First-principles data

Task: estimate the optB86b-vdW result for Pd2In3 (space group P-3m1).
Answer: mean atomic volume 20.1 Å³/atom

Q: What does DFT (PBE) give for MnAl2O4 spinel (space group Fd-3m)?
A: The mean atomic volume is 10.1 Å³/atom.

Q: What does DFT (LDA) give for KTaO3 (space group Pm-3m)?
A: The mean atomic volume is 12.3 Å³/atom.
In the lab, KTaO3 (Pm-3m) shows a volume of 12.69 Å³/atom (298 K, diffraction).

Task: estimate the revTPSS result for Ag7AsS6 (space group P2_13, cubic).
Answer: mean atomic volume 20.1 Å³/atom
In the lab, it shows a volume of 20.52 Å³/atom (diffraction).

Task: estimate the vdW-DF-cx result for RbCuZrSe3 (rubidium copper zirconium selenide) (space group Cmcm, orthorhombic).
Answer: mean atomic volume 24.6 Å³/atom

Q: What does B3LYP give for langasite-type STGS?
A: The mean atomic volume is 13.6 Å³/atom.
When it is measured, the volume is 13.15 Å³/atom (diffraction).

Q: What does DFT (PBE) give for LuNiC2 (lutetium nickel carbide) (space group Amm2, orthorhombic)?
A: The mean atomic volume is 11.6 Å³/atom.

Q: What does PBE0 give for skutterudite rhodium triantimonide?
A: The mean atomic volume is 24.7 Å³/atom.
In experiments on it, the volume is 24.59 Å³/atom (diffraction).

Task: estimate the B3LYP result for CaMn2O4 (space group Pbcm).
Answer: mean atomic volume 11.3 Å³/atom
As measured, CaMn2O4 (Pbcm) has a volume of 10.64 Å³/atom (2 K, diffraction).

Task: estimate the HSE06+D3 result for FeAl2O4 (space group Fd-3m) (remark: D3 may have made this false).
Answer: mean atomic volume 9.4 Å³/atom
As measured, it has a volume of 9.69 Å³/atom (diffraction).

Q: What does vdW-DF2 give for antifluorite potassium telluride?
A: The mean atomic volume is 47.3 Å³/atom.
Measurements on K2Te (Fm-3m) find a volume of 45.15 Å³/atom (diffraction).

Q: What does HSE06+D3 give for NaIn(TeO3)2 (space group Pbca)?
A: The mean atomic volume is 14.5 Å³/atom.
Experiment gives it a volume of 14.96 Å³/atom (298 K, diffraction).

Task: estimate the LAK result for zircon dysprosium vanadate.
Answer: mean atomic volume 13.5 Å³/atom
In the lab, it shows a volume of 13.42 Å³/atom (diffraction).

Task: estimate the revPBE result for Re4Si7 (space group Cm).
Answer: mean atomic volume 14.0 Å³/atom

Q: What does PBE+D3 give for RbPSe6 (space group Pca2_1, orthorhombic)?
A: The mean atomic volume is 28.0 Å³/atom.
In experiments on RbPSe6 (Pca21), the volume is 28.92 Å³/atom (293 K, diffraction).

Task: estimate the DFT (PBEsol) result for layered perovskite distrontium ruthenate.
Answer: mean atomic volume 13.3 Å³/atom
When it is measured, the volume is 13.75 Å³/atom (diffraction).